Calculated properties

[r²SCAN+rVV10] BaSi (Cmcm, #63): volume = 31.1 Å³/atom [measured: volume 30.97 Å³/atom (diffraction)]
[r²SCAN] willemite-II Si3N4 (I-43d, #220): volume = 9.6 Å³/atom [measured: Si3N4 (P63/m): volume 10.39 Å³/atom (200 K, diffraction)]
[r²SCAN] IrSiAs (Pmn21): volume = 16.3 Å³/atom
[rev-vdW-DF2] SnBrF3 (P4/mmm, #123): volume = 21.7 Å³/atom
[r²SCAN] Sr3Ga2N4 (Pnna, #52): volume = 16.1 Å³/atom
[rev-vdW-DF2] 2H-WSeS: volume = 19.2 Å³/atom
[r²SCAN] LaIn3O6 (R-3): volume = 15.5 Å³/atom
[r²SCAN] Ba(N3)2 (C2/m): volume = 17.5 Å³/atom
[r²SCAN] ZrAlSi (Cmcm, #63): volume = 16.9 Å³/atom
[r²SCAN] CsRaOs4P4 (P4/mmm, #123): volume = 21.9 Å³/atom
[optB86b-vdW] HgPtO2 (C2/m): volume = 15.1 Å³/atom
[r²SCAN+rVV10] CsPd2Br9 (P-6m2, #187), spin polarization neglected: volume = 38.2 Å³/atom
[r²SCAN] Sr3TeO4Br2 (Amm2): volume = 21.5 Å³/atom
[r²SCAN] zavaritskite (BiOF): volume = 14.5 Å³/atom [measured: volume 14.57 Å³/atom (diffraction)]
[r²SCAN] Li3Ir (Fm-3m, #225): volume = 13.0 Å³/atom
[HSE06+D3] BiSI (P3m1, #156): volume = 30.7 Å³/atom [measured: BiSI (Pnma): volume 29.62 Å³/atom (diffraction)]